DFT results

According to HSE06, Ca2ScNbO6 in P21/c has a calculated energy gap of 4.9 eV.

According to DD-r2SCANH with spin-orbit coupling, the lithium niobium oxide Li$_{3}$NbO$_{4}$ in Pmn2$_{1}$ has a calculated energy gap of 9.0 eV.

At the r2SCAN+rVV10 level, PdBiO$_{2}$Br in P4mm (non-spin-polarized) shows a calculated energy gap of 0.1 eV.

At the PBE level, Mg2IrSn2 in Pn-3m shows a calculated energy gap of 0.0 eV.

At the HSE06 level, the cesium tin iodide Cs$_{3}$Sn$_{2}$I$_{9}$ in P3m1 shows a calculated energy gap of 0.2 eV.

At the PBE level, CaMg3(CO3)4 in R32 shows a calculated energy gap of 4.9 eV.

At the HSE06 level, chalcostibite CuSbS$_{2}$ shows a calculated energy gap of 1.6 eV. As measured, it has a band gap of 1.5 eV.

At the r2SCAN level, the sodium silver zirconium fluoride NaAgZr$_{2}$F$_{11}$ in P$\bar{1}$ shows a calculated energy gap of 1.2 eV.

According to HSE06, the lead hafnium oxide Pb$_{2}$HfO$_{4}$ in Aea2 has a calculated energy gap of 3.2 eV.

According to r2SCAN+U, the magnesium vanadium oxide Mg$_{5}$V$_{3}$O$_{8}$ in P2 has a calculated energy gap of 2.4 eV.

At the HSE06 level, the magnesium osmium silicide MgOsSi in I4mm shows a calculated energy gap of 0.4 eV.

At the DD-r2SCANH with spin-orbit coupling level, NaCuC2 in P4/mmm shows a calculated energy gap of 2.5 eV.

According to DD-RSH-CAM with spin-orbit coupling, bismuthinite (Bi$_{2}$S$_{3}$) in Pnma has a calculated energy gap of 1.5 eV. Measurements on Bi2S3 (Pnma) find a band gap of 1.3 eV (orthorhombic).

According to HSE06, the cesium thallium aluminum fluoride Cs$_{2}$TlAlF$_{6}$ in Fm$\bar{3}$m has a calculated energy gap of 6.8 eV.

According to HSE06, K2PtCl6-type Rb$_{2}$TeCl$_{6}$ has a calculated energy gap of 3.3 eV. In experiments on Rb2TeCl6 (Fm-3m), the optical gap is 2.38 eV (300 K, diffuse reflectance).

At the r2SCAN+U level, the calcium scandium oxide CaSc$_{2}$O$_{4}$ in Fd$\bar{3}$m shows a calculated energy gap of 4.3 eV.

At the HSE06 level, antifluorite Rb$_{2}$O shows a calculated energy gap of 2.6 eV.

At the HSE06 level, the sodium gallium oxide Na$_{5}$GaO$_{4}$ in Pmmn shows a calculated energy gap of 3.9 eV.

At the PBE level, ε-TaN in P6/mmm shows a calculated energy gap of 0.0 eV. When TaN (ε, hexagonal, P-62m) is measured, the band gap is 0 eV (a metal, no gap).

According to r2SCAN, Cd$_{4}$OF$_{6}$ in P$\bar{4}$2m has a calculated energy gap of 1.2 eV.

According to r2SCAN, Sr$_{7}$P$_{2}$N$_{8}$ in Cmce has a calculated energy gap of 0.0 eV.

According to HSE06, SrFeBe2H8 in P-3m1 has a calculated energy gap of 3.7 eV.

At the HSE06 level, CsSnBr2F in Cm shows a calculated energy gap of 2.3 eV.

At the HSE06 level, RbNaCu2O4 in P-1 shows a calculated energy gap of 2.8 eV.